Computed values

anisotropic Eliashberg theory in PBEsol run on Zr3Al (space group Pm-3m) finished: superconducting transition temperature from anisotropic Eliashberg theory = 0.4 K [lab value: superconducting temperature = 0.73 K]
r²SCAN, from the optical spectrum run on RbAu₃ (space group P-62m) finished: plasma frequency of the Drude term = 6.39 eV
Boltzmann equation in PET-OMAD, on a structure that the potential relaxed and DFT didn't run on GaTaO₄ (space group Cmmm), temperature: 300 finished: MLIP-BTE ⟨κ_lat⟩ at 300 K = 14.89 W/mK, largest eigenvalue of the κl tensor at 300 K (MLIP + BTE) = 23.99 W/mK, Boltzmann-transport lattice thermal conductivity κl along the poorest-conducting direction at 300 K from a machine-learned force field = 6.44 W/mK, ratio of κL along the most conductive direction to that along the least conductive at 300 K (Boltzmann transport, ML interatomic potential) = 3.72, mean lattice contribution to the thermal conductivity at 300 K with all elements monoisotopic (Boltzmann equation, machine-learnt potential) = 14.94 W/mK, mode-averaged relative phonon linewidth ⟨Γ/ω⟩ (MLFF + BTE, 300 K) = 2.5 %
DFT (PBEsol) run on Ba2NbO4 (space group I4/mmm) finished: formation enthalpy = -2.86 eV per atom
hybrid DFT (HSE06) run on Cs₂Zn(N₃)₄ (space group Pca2₁) finished: calculated smallest direct band-gap energy Eg,dir = 5.31 eV
DFT (r2SCAN) run on NaTaWO6 (space group R3) finished: formation enthalpy = -2.62 eV per atom
r²SCAN+rVV10 run on Ba₂PbI₆ (space group Immm) finished: net magnetization = 0.00 μB per atom
DFT (PBEsol) run on ZrAlSb (space group Pnma) finished: calculated band gap = 0.00 eV
r²SCAN+rVV10 run on SrPbSn (space group P-3m1) finished: formation enthalpy = -0.55 eV per atom
hybrid DFT (HSE06) run on Ge2SiH (space group P1) finished: calculated band gap = 1.11 eV
hybrid DFT (HSE06) run on CsCuO₂ (space group Cmcm) finished: high-frequency relative permittivity = 3.42, frequency of the lowest Γ-point optical mode = 51 1/cm, maximum phonon frequency ω_max at Γ (with NAC) = 726 1/cm
DFT (r2SCAN) run on BeGeO₃ (space group C2/m) finished: vertical energy spacing from the valence band edge to the next band below = 1.21 eV, smallest vertical gap to the next band up among states near the conduction band edge = 1.73 eV, minimum splitting between the top two valence bands near the VBM = 0.87 eV, energy separation between the CBM and the opposite-spin conduction band edge = 0.00 eV, magnitude of the exchange splitting of the valence band edge = 0.00 eV
a learned potential, Reuss's bound at 300 K, on a structure that the potential relaxed and DFT didn't run on Li₃FeO₄ (space group Cmmm) finished: bulk modulus in the Reuss approximation at 300 K computed with a machine-learned force field = 99.5 GPa
HSE06, of the electrons alone, at long wavelengths run on Hf2Au2GaAl (space group P-4m2) finished: optical anisotropy Δn = 0.009, refraction index = 4.150
r²SCAN+rVV10 run on LiMgSiPN4 (space group I-4) finished: crystal density = 3.09 g cm⁻³, energy above the lowest-energy combination of other phases = 6 meV/atom, crystal binding energy relative to isolated atoms = 5.09 eV per atom
DFT (r2SCAN) run on NaCa₂ (space group P-3m1) finished: formation enthalpy = 0.08 eV per atom
DFT (r2SCAN) run on Lu3ScPb2Te2 (space group R3m) finished: crystal density = 9.10 g cm⁻³, energy above the lowest-energy combination of other phases = 25 meV/atom, crystal binding energy relative to isolated atoms = 4.37 eV per atom, DOS at EF = 0.16 per eV per atom
r²SCAN+rVV10 run on Cs₂SnI₆ (space group Fm-3m), element: Cs finished: minimum r2SCAN+vdW frequency of the Γ-point optical and cell-doubling zone-boundary phonons = 14 1/cm
DFT (r2SCAN) run on LiBaHS (space group P4/nmm) finished: calculated smallest direct band-gap energy Eg,dir = 3.51 eV
hybrid DFT (HSE06) run on sulvanite Cu₃NbSe₄ (space group P-43m) finished: calculated smallest direct band-gap energy Eg,dir = 2.70 eV [lab value: smallest direct gap = 2.45 eV (powder, optical absorption)]
DFT (r2SCAN) run on Pt₃V₂Se₈ (space group Pbam) finished: formation enthalpy = -0.61 eV per atom
DFT (r2SCAN) run on Ca₄Bi₂O (space group I4/mmm) finished: net magnetization = 0.00 μB per atom
DFT (r2SCAN) run on gamma-CuTi-type ZrAg finished: r2SCAN plasma frequency = 4.50 eV, r2SCAN square-wire resistivity ρ (w = 8 nm, T = 300 K) = 29.8 uOhm cm, electrical resistivity due to phonon scattering at 77 K, calculated with Ziman's formula and the r2SCAN functional = 2.75 uOhm cm, phonon-limited temperature coefficient of resistivity α (r2SCAN, 300 K) = 0.36 % per K, τ_Drude (300 K, r2SCAN) = 14.9 fs, maximum-to-minimum directional resistivity ratio = 1.18
DFT (r2SCAN) run on Rh₂MoO₆ (space group P4₂/mnm) finished: formation enthalpy = -1.43 eV per atom
strained cells' stresses (r²SCAN) run on YHPo (space group P-6m2), temperature: 300, bands: hse06, carriers: holes, doping: 19 finished: P-wave modulus (AMSET input) = 131 GPa
r²SCAN+rVV10 run on Ra2LaI2Br5 (space group P21/m) (remark: without LO-TO splitting) finished: maximum zone-center phonon frequency (no LO-TO splitting) = 156 1/cm
r²SCAN+rVV10 run on K₃Na₃As₂ (space group P2₁/m) finished: net magnetization = 0.00 μB per atom
DFT (PBE) run on LiMgGa (space group P-62m) finished: crystal density = 3.08 g cm⁻³, energy above the lowest-energy combination of other phases = 3 meV/atom, crystal binding energy relative to isolated atoms = 2.14 eV per atom, DOS at EF = 0.31 per eV per atom
HSE06 with spin-orbit coupling run on rock-salt LaAs (space group Fm-3m) finished: calculated band gap = 0.00 eV
r²SCAN, of the electrons alone, at long wavelengths run on PbTeF₆ (space group Fdd2) finished: refraction index = 1.690, optical anisotropy Δn = 0.027
DFT (PBEsol) run on Ti₄ZnInC₂ (space group P-6m2) finished: electron-phonon resistivity at 300 K = 26.3 uOhm cm
r²SCAN+D4 run on AuC4N3 (space group P21/m) finished: frequency of the lowest Γ-point optical mode = 21 1/cm, maximum phonon frequency ω_max at Γ (with NAC) = 2334 1/cm